Simulation summary

TiMo2Nb3C3 [#146] was studied in r²SCAN, where its density equals 7.679 g/cm³, its mean distance to the nearest neighbour equals 2.138 Å, its lattice constant a equals 5.349 Å, its lattice constant c equals 14.52 Å and its mean distance from the Mo site to its 3 nearest neighbours equals 2.120 Å. Within DFT-LDA, Mg4SSe2Te [#115] is found to have a formation energy of -1.19 eV per atom. In4PAs2Sb [#115] was studied in r²SCAN (remark: doubtful: the gap is so narrow that the bands may be crossed or inverted), where its computed band gap equals 0.07 eV. CsMgAuS2 [#67] was studied in PET-OMat-S (machine-learned potential), where its lowest optical phonon at the zone centre (negative if imaginary) equals 19.57 cm⁻¹. CdCo2P2 [#139] (+0.75% biaxial strain in the (100) plane) was studied in r²SCAN, where its lowest optical phonon at the zone centre (negative if imaginary) equals 111.9 cm⁻¹. Li2ClI [I-42d] (+3% biaxial strain in the (001) plane) was studied in r²SCAN, where its lattice constant a equals 6.119 Å, its lattice constant c equals 11.37 Å, its density equals 2.750 g/cm³, its mean distance to the nearest neighbour equals 2.507 Å, its shortest distance from Li to its first shell of neighbours equals 2.412 Å and its longest distance from Li to its first shell of neighbours equals 2.412 Å. Within EAM (force field), γ-TiCu (-1.2% biaxial strain in the (100) plane) is found to have a lowest optical phonon at the zone centre (negative if imaginary) of 163.3 cm⁻¹. NaAsS2 [R-3m] was studied in vdW-DF-cx, where its computed smallest direct gap equals 1.602 eV. Measurements on NaAsS2 (P21/c) find a band gap of 2.23 eV. Nb3Cu2AuZn6 [#65] was studied in GGA-PBEsol, where its longitudinal speed of sound in a polycrystal equals 4.921 km/s, its transverse speed of sound in a polycrystal equals 2.515 km/s and its elastic Debye temperature equals 344.4 K. Within PET-OMat-S (machine-learned potential), HgZnTe2 [#115] (-1.5% biaxial strain in the (001) plane) is found to have an energy relative to the unstrained cell of 2.086 meV/atom and a mean in-plane stress, positive in tension of -0.686 GPa. In3AlSb3As [Pmm2] was studied in GGA-PBEsol, where its volume equals 31.3 Å³ per atom. CrB-type ScSi [#63] was studied in CHGNet 0.3.0 (machine-learned potential), where its volume equals 18.3 Å³ per atom. Within HSE12, HfPtPd2 [#123] is found to have a density of states within about 0.2 eV of the Fermi level of 0.079 states/eV per atom. Within r²SCAN, Pd2AlSn3 [#224] is found to have a bulk modulus of 97 GPa. Within GGA-PBEsol, BaCa2SeO6 [R-3] (+1% biaxial strain in the (0001) plane) (remark: without LO-TO splitting) is found to have a highest zone-center phonon of 659 cm⁻¹. orthorhombic CsPbBr3 [Pnma] (-1.6% uniaxial strain along [010]) was studied in r²SCAN, where its lattice constant a equals 9.940 Å, its lattice constant b equals 4.537 Å, its lattice constant c equals 16.99 Å, its density equals 5.026 g/cm³, its mean distance to the nearest neighbour equals 3.112 Å and its shortest distance from Cs to its first shell of neighbours equals 3.693 Å. Experimentally, CsPbBr3 (perovskite, Pnma) has a = 5.874 Å (on the paper's own axes). Experimentally, unstrained CsPbBr3 (orthorhombic, Pnma) has a density of 4.87 g/cm³ (300 K).